Within hybrid DFT (HSE06), In₄Al₂SbPAs₄ (space group Cm, monoclinic) is found to have a ⟨d_NN⟩ (In site, 4-fold coordination) of 2.652 Å. PdFeTi₂Sb₂ (space group I-42d, tetragonal) (at 5 GPa) was studied in hybrid DFT (HSE06), where its lattice parameter along the a axis equals 5.945 Å, its lattice constant c equals 11.73 Å, its ρ equals 8.033 g/cc, its mean distance to the closest neighbouring atom equals 2.525 Å, its shortest center-to-vertex distance in the Sb coordination polyhedron equals 2.519 Å and its first-shell Sb bond distance (max.) equals 3.160 Å. AlIrZrCa (space group F-43m, cubic) was studied in MACE-MPA-0 (machine-learned potential), where its shear modulus (VRH average) equals 60.06 GPa, its VRH Young's modulus equals 158.6 GPa, its second-order elastic constant C11 equals 206.7 GPa, its second-order elastic constant C12 equals 117.7 GPa, its second-order elastic constant C44 equals 73.42 GPa and its Poisson's ratio (Hill) equals 0.321. Within HLE17, C₁₆H₂₂N₂O₄S (space group P1, triclinic) is found to have a CBM effective mass of 2.80 m₀. WO3 (space group P-421m) (+3% shear strain between [110] and [001]) was studied in DFT (r2SCAN) (remark: doubtful), where its hole conductivity effective mass (directional harmonic mean) equals 1.656 m₀. Hg₅MgS₂Te₄ (space group P3m1, trigonal) was studied in DFT (r2SCAN), where its bulk modulus equals 43 GPa. Within DFT (r2SCAN), LaInS₂ (space group R-3m, rhombohedral) is found to have a density of electronic states g(E) within roughly 0.2 eV on either side of the Fermi level of 0.380 states/eV per atom and an average band velocity magnitude at E_F of 5.155 10⁵ m/s. Within hybrid DFT (HSE06), MnPd5Sb (space group P4/mmm) is found to have a density of electronic states g(E) within roughly 0.2 eV on either side of the Fermi level of 0.233 states/eV per atom, a spin polarization around the Fermi energy of 20.24 % and a maximum local spin moment of 4.468 Bohr magnetons. TiWTaS₆ (space group Cm, monoclinic) was studied in rev-vdW-DF2, where its volume equals 19 Å3/atom. Within hybrid DFT (HSE06), MgCu2SiSe4 (space group I-42m) is found to have a ΔE_f of -0.7 eV per atom. Within revTPSS, ZrLiCsF₆ (space group P312, trigonal) is found to have a hole conductivity effective mass (directional harmonic mean) of 2.680 m₀. Within DFT (PBEsol), argyrodite Li₆PO₅Cl is found to have a bulk modulus of 65 GPa. Hf3NbCN2 (space group Imm2) (-0.5% uniaxial strain along [001]) was studied in PET-OMAD-S (machine-learned potential), where its total energy per atom referenced to zero strain equals 0.351 meV/atom and its uniaxial normal stress (compression negative) equals -1.811 GPa. C₂₄H₁₈NPS (space group P-1, triclinic) (at 2 GPa) was studied in RS-DDH, where its calculated E_gap equals 4.6 eV. AlTiO₃ (space group R3m, rhombohedral) was studied in hybrid DFT (HSE06), where its calculated E_gap equals 2.9 eV. Within optPBE-vdW, CuFeO₃ (space group R-3, rhombohedral) is found to have a ΔE_f of -1.1 eV per atom. CrGaB2O6 (space group R-3) (spins parallel) was studied in DFT (LDA), where its volume equals 8 Å3/atom. When C3H6O (P21/c) at ambient pressure is measured, the volume is 8.06 Å³/atom (293 K, diffraction). Within r2SCAN+D3(BJ), C₃H₆O (space group P2₁/c, monoclinic) (at 3 GPa) is found to have a volume of 7 Å3/atom. Within DFT (PBEsol), spinel V₂MgO₄ (remark: not the ground state) is found to have a density of electronic states g(E) within roughly 0.4 eV on either side of the Fermi level of 0.649 states/eV per atom, a spin polarization around the Fermi energy of 72.56 %, a shear modulus (VRH average) of 49.07 GPa, a VRH Young's modulus of 134.6 GPa, a second-order elastic constant C11 of 212.8 GPa and a second-order elastic constant C12 of 156.1 GPa. Within HSEsol+SOC, Sn₄Cu₂La₃ (space group C2/m, monoclinic) is found to have a volume of 26 Å3/atom. Within DFT (PBEsol), CoMnP₂ (space group P4/mmm, tetragonal) (at 6 GPa) is found to have a bulk modulus of 262 GPa. SnZrHfSe₆ (space group P3m1, trigonal) was studied in DFT (PBEsol), where its lattice parameter along the a axis equals 4.685 Å, its lattice constant c equals 11.54 Å, its ρ equals 6.528 g/cc, its mean distance to the closest neighbouring atom equals 2.729 Å, its shortest center-to-vertex distance in the Zr coordination polyhedron equals 2.625 Å and its first-shell Zr bond distance (max.) equals 2.906 Å. HgPd₅ (space group C2/m, monoclinic) was studied in PET-OMat-S (machine-learned potential), where its shear modulus (VRH average) equals 37.52 GPa, its VRH Young's modulus equals 103.7 GPa, its Poisson's ratio (Hill) equals 0.382, its polycrystalline longitudinal sound velocity equals 3.958 km s⁻¹, its polycrystalline transverse sound velocity equals 1.731 km s⁻¹ and its Θ_D (elastic) equals 230.0 K. As measured, C13H6F3I2N (P212121) at ambient pressure has a volume of 13.91 Å³/atom (120 K, diffraction). C13H6F3I2N (space group P212121) (at 2 GPa) was studied in rVV10, where its volume equals 12 Å3/atom.